When Pd6TaZn [P4/mmm] (under 6 GPa) is calculated with r²SCAN, the ΔV/V0 is -2.849 %.
We ran GGA-PBEsol on Ba2CuIrO6 [I4/m] ((100) in-plane biaxial strain of +2%) and found that its volume per atom is 13.4 Å^3/atom.
We ran LDA (VWN) on CoGa4Sc5 [P4/mmm] and found that its density of states N(E) averaged over approximately EF ± 0.2 eV is 0.484 states/eV per atom, its near-EF spin polarization is -4.57 % and its maximum site-projected spin moment is 0.565 Bohr magnetons.
When GeS4Sb2 [I-4m2] is calculated with optB88-vdW, the volume per atom is 24.4 Å^3/atom.
When PtS2TaTe2 [P2/m] is calculated with rev-vdW-DF2, the density of states N(E) averaged over approximately EF ± 0.2 eV is 0.546 states/eV per atom.
When Sb2Se3 [P-3m1] is calculated with r2SCAN+D3(BJ), the Hill shear modulus is 17.19 GPa, the aggregate Young's modulus Y (VRH) is 44.23 GPa, the second-order elastic constant C11 is 84.12 GPa, the second-order elastic constant C12 is 28.07 GPa and the second-order elastic constant C13 is 17.24 GPa.
We ran vdW-DF-C09 on AgS2Te [Pmn2_1] and found that its density of states N(E) averaged over approximately EF ± 0.2 eV is 0.210 states/eV per atom.
When InS [Pnnm] is calculated with mBJ, the median ħω of optical transitions is 5.092 eV.
We ran LDA on CaF2-type NiSi2 (remark: without LO-TO splitting) and found that its maximum zone-center phonon frequency (no LO-TO splitting) is 335 cm⁻¹.
We ran GGA-PBEsol on Y2Zn2Cu [C2/m] and found that its enthalpy of formation is -0.32 eV/atom.
When moissanite-6H (CSi) (sheared by +1.8% between the [11-20] and [1-100] axes) is calculated with GLLB-SC, the hole effective mass (harmonic mean over directions) is 0.717 m0. When unstrained CSi (6H, P63mc) is measured, the hole mass is 1 m_e (single overall value).
We ran r²SCAN on Mn2FePtNi8 [Cm] (+0.8% biaxial strain in the (100) plane) and found that its density of states N(E) averaged over approximately EF ± 0.4 eV is 0.519 states/eV per atom, its near-EF spin polarization is -36.41 %, its maximum site-projected spin moment is 3.713 Bohr magnetons, its E_strain is 1.651 meV atom⁻¹ and its average in-plane stress (tensile positive) is 2.893 GPa.
When Br2CuFeI2 [P1] ((010) in-plane biaxial strain of +2%) is calculated with PET-OMat-S (machine-learned potential), the volume per atom is 37.1 Å^3/atom.
When BaO6SnTiZr [P4mm] ((001) in-plane biaxial strain of -2.25%) is calculated with MACE-MPA-0 (machine-learned potential), the volume per atom is 14.6 Å^3/atom.
When AsHg3I3 [Pm] is calculated with TASK, the hole effective mass (harmonic mean over directions) is 0.143 m0.
When HP1-S2Si [P2_1/c] is calculated with rev-vdW-DF2, the volume per atom is 22.6 Å^3/atom. Experiment gives S2Si (I-42d) a volume of 21.34 Å³/atom (diffraction).
We ran TM on CuMgRbS2 [Cmme] and found that its volume per atom is 23.1 Å^3/atom.
When AsGa [P6_3/mmc] is calculated with MS2, the density of states N(E) averaged over approximately EF ± 0.2 eV is 0.419 states/eV per atom and the mean Fermi speed is 8.382 10⁵ m/s.
When Y2Pd5Si2 [P4/mmm] is calculated with GGA-PBEsol, the density of states N(E) averaged over approximately EF ± 0.2 eV is 0.332 states/eV per atom, the Hill shear modulus is 62.38 GPa, the aggregate Young's modulus Y (VRH) is 163.9 GPa, the second-order elastic constant C11 is 200.9 GPa, the second-order elastic constant C12 is 109.8 GPa and the second-order elastic constant C13 is 119.0 GPa.
We ran r²SCAN on MnRh4Zr5 [P4/mmm] (with the lattice vectors of Ti5MnRh4) and found that its mean NN distance is 2.644 Å and its average of the 14 shortest interatomic distances from the Zr site is 2.832 Å.
We ran GGA-PBEsol on ordered In0.625Ga0.375Bi [C2/m] (remark: without LO-TO splitting) and found that its maximum zone-center phonon frequency (no LO-TO splitting) is 138 cm⁻¹.
When Ga2Hg3O6 [R-3c] (with the lattice vectors of Sr3Ga2O6) is calculated with HSE, the calculated electronic band gap is 2.54 eV.
When ordered In0.5Ga0.25Al0.25P [R3m] is calculated with GGA-PBEsol, the hole effective mass (harmonic mean over directions) is 0.209 m0.
When WNbSi4C6 [P3m1] is calculated with r²SCAN, the density of states N(E) averaged over approximately EF ± 0.4 eV is 0.303 states/eV per atom.
We ran MS0 on Hf2O7V2 [C2/m] and found that its electron effective mass m* is 1.32 m0.
We ran r²SCAN on Ir10MoV [Imm2] and found that its enthalpy of formation is -0.25 eV/atom.
We ran rev-vdW-DF2 on BrCClY2 [Cm] (Cm-ordered) and found that its volume per atom is 22.7 Å^3/atom.
When ordered GeS0.5Se0.25Te0.25 [R3m] is calculated with r²SCAN, the calculated smallest direct gap is 0.769 eV.
We ran r²SCAN on Cd2K2SSeTe [Cm] ((001) in-plane biaxial strain of -0.75%) and found that its electron effective mass m* is 0.23 m0.
When W5Co2Ni5 [C2/m] is calculated with PET-OMat-S (machine-learned potential) (remark: without LO-TO splitting), the maximum zone-center phonon frequency (no LO-TO splitting) is 239 cm⁻¹.
We ran rVV10 on HfSSe7Sn3 [Cm] (uniaxial strain ε = +0.5% along [010]) and found that its volume per atom is 26.6 Å^3/atom.
When ordered In0.5Ga0.375Al0.125Sb [P-4m2] is calculated with PET-OMat-S (machine-learned potential), the enthalpy of formation is -0.11 eV/atom.